1. hexagonal CdSe: r2SCAN meta-GGA theoretical energy band gap 1.10 eV [measured: band gap 1.74 eV (300 K)]
2. titanium niobium carbide TiNbC$_{2}$ in Pmm2, on the lattice of WNbC2: HSE06 hybrid DFT theoretical energy band gap 0.00 eV
3. PbFCl-type SrFI: HSE06 hybrid DFT theoretical energy band gap 5.47 eV
4. Cd$_{3}$Hg$_{3}$Se$_{5}$Te in P3m1, -0.5% biaxial strain in the (10-10) plane: HISS theoretical energy band gap 0.32 eV
5. titanium platinum oxide TiPtO$_{4}$ in I4$_{1}$md: PBEsol+SOC theoretical energy band gap 0.62 eV
6. SrBi2O6 in P-31m: vdW-DF-cx theoretical energy band gap 0.86 eV [measured: optical gap 2.0 eV (diffuse reflectance)]
7. B3 BeSe: HSE06 hybrid DFT theoretical energy band gap 3.50 eV [measured: band gap 4.0 eV]
8. Si$_{4}$C$_{3}$Ge in P-43m, at 1.5 GPa: HSEsol theoretical energy band gap 0.00 eV
9. gray As in R-3m, -1% uniaxial strain along [11-20]: HSE06+D3(BJ) theoretical energy band gap 0.00 eV [measured: unstrained As (Cmce): band gap 0.29 eV (quoted from a scanning tunnelling study)]
10. Sc$_{3}$GeO in Pm-3m, on the lattice of Sc3SnO: DFT-LDA theoretical energy band gap 0.00 eV
11. MnC2 in P6/mmm, hexagonal, in the unit cell of MnB2: HSE06 hybrid DFT theoretical energy band gap 0.00 eV
12. GaCl$_{2}$I in P-1: rVV10 theoretical energy band gap 2.62 eV